Computed values

Crystal  Space group  Case  Method  Remark  Result  measured
CZTS  I-4  Bi dopant on a Sn site, 1 out of 5  GGA-PBEsol  -  computed maximum bandgap in the neighbourhood of the Fermi energy 0.368 eV; computed electronic gap between occupied and empty levels 0.000 eV  -
rhombohedral bismuth selenide  -  Lu dopant on a Bi site, 1 out of 14  r2SCAN+D3(BJ)  -  computed maximum bandgap in the neighbourhood of the Fermi energy 0.977 eV; computed electronic gap between occupied and empty levels 0.977 eV  Bi2Se3 (layered, ambient-pressure phase, R-3m): band gap = 0.16 eV (optical)
RbHg2F5  Immm  neutral Rb vacancy, supercell size: 32 atoms  HSE  -  computed maximum bandgap in the neighbourhood of the Fermi energy 2.742 eV; computed electronic gap between occupied and empty levels 0.052 eV; net magnetic moment of the simulation cell (spin only) 1 μ_B; maximum local spin moment 0.167 μ_B  -
Sr8AuAs5  I-4  neutral Au antisite on the As site (site 1 of 2), supercell size: 28 atoms  HSE  doubtful: the moment doesn't fit the electron count, so bands are partly filled on this k-mesh  computed maximum bandgap in the neighbourhood of the Fermi energy 1.122 eV; computed electronic gap between occupied and empty levels 0.000 eV; net magnetic moment of the simulation cell (spin only) 1.264 μ_B; maximum local spin moment 0.090 μ_B  -
MgAl2Se4  I-4  neutral interstitial Se, supercell size: 56 atoms  LDA  -  computed maximum bandgap in the neighbourhood of the Fermi energy 1.950 eV; computed electronic gap between occupied and empty levels 1.950 eV  -
Sb2VO5  P-1  -  HSE  doubtful  computed maximum bandgap in the neighbourhood of the Fermi energy 3.204 eV  -
NaScIn2Cl6  R3  neutral In vacancy (site 1 of 2), 30-atom cell  DD-RSH-CAM  -  computed maximum bandgap in the neighbourhood of the Fermi energy 2.454 eV; computed electronic gap between occupied and empty levels 2.059 eV; net magnetic moment of the simulation cell (spin only) 1 μ_B; maximum local spin moment 0.487 μ_B  -
rhombohedral arsenic telluride  -  Mn dopant on an As site, 1 out of 14  HSE  -  computed maximum bandgap in the neighbourhood of the Fermi energy 0.580 eV; computed electronic gap between occupied and empty levels 0.000 eV; net magnetic moment of the simulation cell (spin only) 4 μ_B; maximum local spin moment 4.413 μ_B  undoped As2Te3 (amorphous): optical gap = 0.87 eV
GdH2O2Cl  P21/m  neutral Cl vacancy, supercell size: 24 atoms  HSE  -  computed maximum bandgap in the neighbourhood of the Fermi energy 4.684 eV; computed electronic gap between occupied and empty levels 0.570 eV; net magnetic moment of the simulation cell (spin only) 27 μ_B; maximum local spin moment 6.843 μ_B  -
Ni2SiO4  Fd-3m  Ir substituting for Si, 1 in 4  HSE  -  computed maximum bandgap in the neighbourhood of the Fermi energy 1.761 eV; computed electronic gap between occupied and empty levels 1.761 eV; net magnetic moment of the simulation cell (spin only) 15 μ_B; maximum local spin moment 1.726 μ_B  -
dicalcium aluminate  Fmmm  -  HSEsol  -  computed maximum bandgap in the neighbourhood of the Fermi energy 5.045 eV; computed electronic gap between occupied and empty levels 5.045 eV  -
ordered BeSnP1.5As0.5  C2  Pb dopant on a Sn site, 1 out of 12  DD-PBE0  -  computed maximum bandgap in the neighbourhood of the Fermi energy 1.246 eV; computed electronic gap between occupied and empty levels 1.246 eV  -